First-principles data

orthorhombic Pb₅Si₂C (No. 35); optB88-vdW; ΔE_f 0.47 eV/atom
tetragonal Mn-Fe-Zn-Al compound MnFeZnAl₃ (No. 139); HSE (remark: doubtful: it relaxed to a cell whose proportions differ from the given one's by over 8%); ΔE_f -0.02 eV/atom
orthorhombic Pb₄GeTe₅ (No. 71); r2SCAN+rVV10 (remark: doubtful: it includes the strain energy of another functional's geometry); ΔE_f -0.38 eV/atom
hexagonal CoCN₂ (No. 194); PET-OMat-S (machine-learned potential); ΔE_f 0.19 eV/atom
tetragonal Sr₂In₂O₅ (strontium indium oxide) (No. 123); SCAN+rVV10; ΔE_f -2.34 eV/atom
triclinic CuC₂N₂O₂ (No. 2); r2SCAN+D4 (remark: not the ground state; doubtful: it includes the strain energy of another functional's geometry); ΔE_f -0.32 eV/atom
trigonal CaCu₂Se₂ (calcium copper selenide) (No. 164); vdW-DF-C09; ΔE_f -0.84 eV/atom
BaY2S3 (P-3m1); HSE (remark: doubtful: it includes the strain energy of another functional's geometry); ΔE_f -2.22 eV/atom
Ga3B4P7 (R3m); r²SCAN; ΔE_f -0.24 eV/atom
monoclinic GeAlGaO₄ (No. 9); r²SCAN; ΔE_f -2.19 eV/atom
tetragonal Ti-Pd compound TiPd₃ (No. 139); r2SCAN+SOC; ΔE_f -0.63 eV/atom [measured: TiPd3 (P63/mmc): formation enthalpy = -260 kJ/mol (powder, direct synthesis calorimetry)]
RbNaMg2Sb2 (P4mm); WC (remark: doubtful: it includes the strain energy of another functional's geometry); ΔE_f -0.54 eV/atom